First-principles data

compound & symmetry & case & theory & remark & result & observed \\
\hline
CdO & F-43m & (110) surface, 10.8 Å film & r²SCAN & doubtful: it includes the strain energy of another functional's geometry & γ$_{surf}$ 0.93 J m-2 & CdO (Fm-3m): mean surface energy = 0.5 J/m² (rough surface enthalpy from heat of dissolution of powder, heat of solution calorimetry) \\
pyrite-type CuSe$_{2}$ & - & substitutional S on the Se site (S$_{\mathrm{Se}}$), doped with 6.25% sulfur & GGA-PBEsol & - & a-axis length 6.028 Å; average nearest-neighbor distance at the 4-coordinate dopant site 2.394 Å; ΔV/V (per-atom volumes) -1.050 % & - \\
(0001)-oriented 4H hexagonal Ag surface & - & 7.1-Å-thick slab & PW91 & - & WF 4.45 eV & Ag (Fm-3m): work function = 4.3 eV (approximate) \\
SrGa$_{4}$ & #139 & - & GGA-PBEsol & doubtful & unit cell dimension c 10.61 Å & a = 4.447, c = 10.73 Å (120 K, diffraction) \\